DFT results

According to r²SCAN, NaCrHfTe$_{4}$ [Cm] has a V/N of 31.4 Å^3/atom.

Experiment gives C30H12O4 (P-1) at ambient pressure a volume of 9.64 Å³/atom (100 K, diffraction). According to rVV10, C30H12O4 [P-1] (at 8 GPa) has a V/N of 7.7 Å^3/atom.

At the r²SCAN level, cubic KO6PbTa2 [Fm-3m] (ε_[110] = -2%, uniaxial) shows a V/N of 13.0 Å^3/atom.

According to GGA-PBEsol, Ta$_{3}$Nb$_{2}$CrC$_{6}$ [P3m1] (-3% uniaxial strain along [1-100]) has a V/N of 10.4 Å^3/atom.

At the r²SCAN level, CsRbCu$_{2}$F$_{6}$ [I422] (at 4 GPa) shows a V/N of 13.9 Å^3/atom.

At the rVV10 level, C$_{24}$H$_{12}$Cl$_{6}$ [P$\bar{1}$] shows a V/N of 12.6 Å^3/atom.

At the r²SCAN level, beta-Al$_{2}$TiO$_{5}$ [Cmcm] (+1% uniaxial strain along [001]) shows a V/N of 10.2 Å^3/atom.

At the GGA-PBEsol level, V$_{5}$Mo$_{3}$ [P4/mmm] shows a V/N of 13.8 Å^3/atom.